Calculated properties

When Sc₂In₂AlN₅ in Imm2 (applied [100]–[010] shear of +4.5%) is calculated with PBE, the hole mass (harmonic mean over directions) is 0.464 m_e, the energy relative to the unstrained cell is 10.62 meV/atom and the shear stress is 6.509 GPa. Experimentally, Ba2In2O5 (Ima2) has a volume of 16.97 Å³/atom (diffraction). We ran PBE on Ba2In2O5 in Ima2 and found that its volume is 17.7 Å³ per atom. When Sr₂LuMn₃O₇ in Pmmm is calculated with r2SCAN, the largest spin moment on one atom is 4.090 μB. We ran LDA on hexagonal MoP and found that its density of states within about 0.2 eV of the Fermi level is 0.375 states/eV per atom and its mean Fermi velocity is 6.437 10⁵ m/s. When HfGeSi4N8 in Pm is calculated with HSE03, the computed band gap is 3.90 eV. Experiment gives unstrained ZnGa2Se4 (defect chalcopyrite, I-4) a band gap of 2.2 eV (298 K, approximate). When defect chalcopyrite ZnGa2Se4 in I-4 (+1% biaxial strain in the (001) plane) is calculated with GLLB-SC, the computed band gap is 2.39 eV. When VCo3Si8 in Cmmm is calculated with LDA, the density of states within about 0.4 eV of the Fermi level is 0.500 states/eV per atom. We ran SevenNet-0 (machine-learned potential) on In₂GaAlS₆ in Cm and found that its lowest optical phonon at the zone centre (negative if imaginary) is 49.06 cm⁻¹.